beta-quartz germanium dioxide [P6₂22] by RPBE → average volume per atom 17 Å³ per atom; vs experiment: GeO2 (P42/mnm): volume = 9.20 Å³/atom (diffraction)
Ti₂Co₁₂P₇ [P6̄] by PBE → average volume per atom 11 Å³ per atom